At the GGA-PBEsol level, Ag1 Au1 Cs2 Te2 (P-6m2) (uniaxial [0001] strain of -0.5%) shows a cell volume per atom of 36 Å3/atom.
At the r²SCAN level, ordered chalcopyrite ZnSnP2 (uniaxial [110] strain of -1.5%) shows a cell volume per atom of 22 Å3/atom.
At the r²SCAN level, Cu2 Ga2 O3 S1 (Cm) shows a cell volume per atom of 12 Å3/atom.
According to HSE, ordered ZnSe0.75Te0.25 (Cm) has a cell volume per atom of 25 Å3/atom.
According to GGA-PBEsol, Ca1 Cd1 S4 Zn2 (Amm2) has a cell volume per atom of 23 Å3/atom.
According to r²SCAN, Ag2 Au1 In1 (P4/mmm) has a cell volume per atom of 19 Å3/atom.
At the HSEsol+SOC level, Cd3 O7 Zn4 (R3m) shows a cell volume per atom of 13 Å3/atom.
At the r²SCAN-L level, PdAgZn (I4mm) shows a cell volume per atom of 16 Å3/atom.
At the HISS level, Ca2LaAlN (P4/mmm) shows a cell volume per atom of 25 Å3/atom.
At the PET-MAD-S 1.6 (machine-learned potential) level, Bi1 Cu1 Na2 (Cmcm) shows a cell volume per atom of 25 Å3/atom.
According to rMS-RPBEl, Cu2 Ga2 La1 Sc1 (P-3m1) (under 3 GPa) has a cell volume per atom of 19 Å3/atom.
According to r²SCAN, cubic Na3PSe4 has a cell volume per atom of 24 Å3/atom.
According to r²SCAN+SOC, ZrMo2O8 (Pmn21) (-2% uniaxial strain along [001]) has a cell volume per atom of 18 Å3/atom. Experimentally, unstrained ZrMo2O8 (Pmn21) has a volume of 17.87 Å³/atom (diffraction).
At the HSEsol level, cubic Laves phase LaNi2 shows a cell volume per atom of 16 Å3/atom. Experiment gives it a volume of 16.29 Å³/atom (diffraction).
According to r²SCAN+rVV10, F4 Nb1 (I4/mmm) (uniaxial [100] strain of +2%) has a cell volume per atom of 13 Å3/atom.
According to MACE-MPA-0 (machine-learned potential), In1 O1 Ti2 (P63/mmc) has a cell volume per atom of 14 Å3/atom.
According to BLYP, Heusler MnCo2Si (Fm-3m) ((110)-plane biaxial strain: +4.5%) has a cell volume per atom of 12 Å3/atom. In the lab, unstrained MnCo2Si (Fm-3m) shows a volume of 11.09 Å³/atom (diffraction).
At the vdW-DF3-opt2 level, CaMg2Bi2 (P-3m1) (-0.75% biaxial strain in the (0001) plane) shows a cell volume per atom of 29 Å3/atom. Experiment gives unstrained CaMg2Bi2 (P-3m1) a volume of 29.76 Å³/atom (diffraction).
According to r²SCAN, ordered In0.5Al0.5P0.5As0.5 (Cc) has a cell volume per atom of 24 Å3/atom.
According to PET-OMat-S (machine-learned potential), Cu4 Rb1 S3 (P4/mmm) has a cell volume per atom of 18 Å3/atom.
According to BEEF-vdW, TiW3S6Te2 (P3m1) has a cell volume per atom of 22 Å3/atom.
At the HSE level, Ag1 Al1 Hg2 Te4 (I-42m) (under 6 GPa) shows a cell volume per atom of 30 Å3/atom.
At the r²SCAN level, ordered TiPtSn0.75Si0.25 (P-43m) shows a cell volume per atom of 19 Å3/atom.
According to PET-OMAD-S (machine-learned potential), Ga2 In1 Nb3 Ru6 (Immm) has a cell volume per atom of 15 Å3/atom.
According to r²SCAN+D3(BJ), Mo3 S2 Se1 Te3 (Cm) (under 6 GPa) has a cell volume per atom of 20 Å3/atom.
At the r²SCAN level, Nb2 Ti6 V1 Zn3 (Cmmm) ((001)-plane biaxial strain: +1.2%) shows a cell volume per atom of 16 Å3/atom.
At the DFT-LDA level, ordered Ba0.5Sr0.5CdZn (P-3m1) shows a cell volume per atom of 27 Å3/atom.
According to r²SCAN, Ag2 Bi1 Ga1 O4 (P-3m1) has a cell volume per atom of 15 Å3/atom.
At the r²SCAN level, Cr2 Fe1 O6 Sn1 (R3) shows a cell volume per atom of 11 Å3/atom.
According to r²SCAN+rVV10, Se2 Sn1 Zn1 (R3m) has a cell volume per atom of 27 Å3/atom.
At the GGA-PBEsol level, ordered Rb0.5K0.5O (C2/c) (uniaxial [001] strain of +1.5%) shows a cell volume per atom of 20 Å3/atom.
At the SevenNet-l3i5 (machine-learned potential) level, GaS (Pnnm) (-1% uniaxial strain along [100]) shows a cell volume per atom of 24 Å3/atom. As measured, unstrained GaS (P63/mmc) has a volume of 21.57 Å³/atom (diffraction).